Calculated properties

formula	space group	case	theory	result	lab value
HfMoN2	P-6m2	ε_biax = -2% in the (0001) plane	DFT-PBEsol	DOS near E_F (about ±0.2 eV) 0.537 states/eV per atom; strain energy E_s 13.65 meV/atom; average in-plane stress (σ_xx + σ_yy)/2 (tensile > 0) -10.24 GPa	-
ordered AlP0.5Sb0.5	P4/mmm	6 GPa	DFT-PBE	DOS near E_F (about ±0.2 eV) 0.486 states/eV per atom	-
nickeline (nickel arsenide)	P63/mmc	initial space group P63/mmc	DFT-PBEsol	DOS near E_F (about ±0.2 eV) 0.567 states/eV per atom; average Fermi velocity 5.381 10⁵ m/s; ΔE relative to Cmc21 3.95 meV/atom	-
HfCrCSi	R3m	at 6 GPa	PW91	DOS near E_F (about ±0.2 eV) 0.528 states/eV per atom; average Fermi velocity 2.346 10⁵ m/s	-
boron antimonide (BSb)	Pm-3m	-	DFT-PBE	DOS near E_F (about ±0.2 eV) 0.485 states/eV per atom; average Fermi velocity 13.56 10⁵ m/s	-
rock-salt VC	Fm-3m	-	DFT (r2SCAN)	DOS near E_F (about ±0.2 eV) 0.532 states/eV per atom; average Fermi velocity 4.968 10⁵ m/s	-
gray tin (tin)	-	1 GPa	DFT (r2SCAN)	DOS near E_F (about ±0.2 eV) 0.025 states/eV per atom	-
Mn3Ge	Pm-3m	fixed Ni3Ge cell	DFT-PBEsol	DOS near E_F (about ±0.2 eV) 1.016 states/eV per atom; degree of spin polarisation around E_F 66.88 %; maximum site-projected spin moment 1.597 μB	Mn3Ge (P63/mmc): ordered moment 2.2 μB (for Mn, give or take 0.1, at 10 K, by polarised neutron diffraction, on a single crystal)
TaMoSe4	P-6m2	uniaxial [11-20] strain of +3%, laterally clamped	rev-vdW-DF2	DOS near E_F (about ±0.2 eV) 0.441 states/eV per atom	-
NaCl-type yttrium monoselenide	-	4 GPa	vdW-DF-cx	DOS near E_F (about ±0.2 eV) 0.464 states/eV per atom; average Fermi velocity 9.013 10⁵ m/s	-
Fe2CoNiB2	Fmm2	ε_biax = +2.25% in the (001) plane	SCAN	DOS near E_F (about ±0.2 eV) 0.544 states/eV per atom; degree of spin polarisation around E_F -52.81 %; maximum site-projected spin moment 2.295 μB	-
B2 ZrRu	-	8 GPa	DFT (r2SCAN)	DOS near E_F (about ±0.2 eV) 0.255 states/eV per atom	-
Li2PdAl	F-43m	-	DFT (r2SCAN)	DOS near E_F (about ±0.2 eV) 0.350 states/eV per atom; average Fermi velocity 8.990 10⁵ m/s	-
InGaPSb	P3m1	ε_biax = -1% in the (0001) plane	DFT-PBE	DOS near E_F (about ±0.2 eV) 0.165 states/eV per atom; average Fermi velocity 3.291 10⁵ m/s; strain energy E_s 1.731 meV/atom; average in-plane stress (σ_xx + σ_yy)/2 (tensile > 0) -0.977 GPa	-
LiRhIn2	Fm-3m	-	DFT (r2SCAN)	DOS near E_F (about ±0.2 eV) 0.353 states/eV per atom; average Fermi velocity 9.477 10⁵ m/s	-
HgSn2ZnO4	P4mm	-	r²SCAN+rVV10	DOS near E_F (about ±0.2 eV) 0.054 states/eV per atom	-